DFT results

[HSE06] SrZnSn2 (space group P2_1/m, #11), (010)-oriented surface, 11.3 Å film: calculated E_g = 0.00 eV
[HSE06] Hf2TiMoSi2 (space group P2_1/m, #11), (100)-oriented surface, 13.8 Å film: calculated E_g = 0.00 eV
[PBEsol] Rh2NiGa3 (space group P4/mmm, #123): calculated E_g = 0.00 eV
[HSE06] SrV2O6 (space group C2/m), (110) surface, 13.4 Å film (remark: doubtful: the cells may differ in a second way, such as a distortion that only some of them made, so their differences needn't come from the stated change): calculated E_g = 3.87 eV
[HISS] NbNi2Si2 (space group I4/mmm, #139), (100)-oriented surface, 7.2 Å film: calculated E_g = 0.00 eV
[HSEsol] GeS (space group P3m1, #156), 2D sheet, 3 layers: calculated E_g = 0.89 eV; vs experimental value: GeS (Pnma): band gap 1.6 eV (nanostructure, 60 layers, absorption edge)
[PBEsol] Pd7In (space group I4/mmm, #139), (100)-oriented surface, 9.8 Å film: calculated E_g = 0.00 eV
[HISS] MgCdZn2Te4 (space group P3m1, #156), (11-20)-oriented surface, 6.6 Å film: calculated E_g = 3.26 eV
[HSE06] LaSe2 (space group Immm, #71), (100)-oriented surface, 4.3 Å film: calculated E_g = 2.61 eV; vs experimental value: LaSe2 (P21/c): band gap 1.06 eV (film, optical transmission)
[N12-SX] Cs2MgSnTe4 (space group I-42m, #121), (100)-oriented surface, 13.6 Å film: calculated E_g = 2.23 eV
[HSE06+D3] Ga2Se5 (space group C2/m, #12), 2D sheet, 2 layers: calculated E_g = 2.21 eV
[HISS] TaW2 (space group P6_3/mmc, #194): calculated E_g = 0.00 eV
[HSE06] Au2In6Sn (space group P-3m1, #164), (10-10)-oriented surface, 12.1 Å film: calculated E_g = 0.00 eV
[HSE06] In6Al2Sb5PAs2 (space group Imm2): calculated E_g = 0.38 eV
[HSEsol] GaAl2PSb2 (space group Cm, #8), (010)-oriented surface, 8.4 Å film: calculated E_g = 1.46 eV
[r²SCAN] LaZnPO (space group P4/nmm, #129), (101)-oriented surface, 10.9 Å film: calculated E_g = 1.33 eV; vs experimental value: bulk LaZnPO (P4/nmm): band gap 1.5 eV (approximate)